Crystal, Symmetry, System, Theory, Volume [Å³ per atom], experiment
NiAs-type PtSb, No. 194, -2% biaxial strain in the (0001) plane, PBE, 21.0, unstrained PtSb (P63/mmc): volume = 20.10 Å³/atom (diffraction)
GeSn₂N₄, No. 122, at 4 GPa, LDA, 12.3, -
CaAl2Si2-type Cd₂BaAs₂, No. 164, -, vdW-DF, 30.1, -
FeCr₂Na₃O₆, No. 12, -, PBE+U, 10.8, -
ZrSi₃Ge₄, No. 156, -, PBEsol, 23.0, -
YKSTe, No. 160, -, PBE, 30.8, -
Lu₂Ge₂O₅, No. 164, at 8 GPa, PBEsol, 12.9, -
Al₂Se₂ClBr, No. 25, -1.2% biaxial strain in the (001) plane, PET-MAD-S 1.6+D3(BJ) (machine-learned potential), 22.2, -
Nb₃Sb, No. 223, -, PBEsol, 18.0, volume = 18.19 Å³/atom (diffraction)
Mn₄MgS₆, No. 148, -1.2% biaxial strain in the (0001) plane, PET-OMat-S (machine-learned potential), 17.3, -
ordered Ge₀.₇₅Si₀.₂₅, No. 156, -, GFN1-xTB (tight binding), 23.7, -
face-centered cubic Ni, -, -, PBE, 11.0, volume = 10.94 Å³/atom (diffraction)
In2Ga2SbBi3, Pm, -, PBEsol, 27.0, -
fcc Sn, -, -, CHGNet 0.3.0 (machine-learned potential), 28.1, "Sn (I41/amd): volume = 27.06 Å³/atom (298 K, diffraction)"
ZrPt3Si3Ge, Pm, +1% biaxial strain in the (001) plane, PBEsol, 15.9, -
Ni₃Pt₂Co₄Fe₅, No. 99, -1.5% uniaxial strain along [001], EAM (force field), 11.5, -
ordered Sn₀.₅Ge₀.₅O₂, No. 65, +4.5% uniaxial strain along [100], PBEsol, 11.1, -
cotunnite-type BaH₂, -, -, r2SCAN, 18.4, volume = 18.54 Å³/atom (diffraction)
ScYO3, R32, -, MACE-MPA-0 (machine-learned potential), 13.4, -
YScN₂, No. 166, -, PBEsol, 12.7, -
c-BN, -, -, PBEsol, 5.9, volume = 5.91 Å³/atom (diffraction)
AlCu₂Co, No. 156, at 10 GPa, SevenNet-l3i5 (machine-learned potential), 11.8, -
Sr2HfNbO6, P4/mmm, -, SevenNet-0 (machine-learned potential), 14.0, -
Ta₂O₅, No. 65, -2% uniaxial strain along [010], PBE, 14.0, unstrained Ta2O5 (Pmmm): volume = 12.73 Å³/atom (diffraction)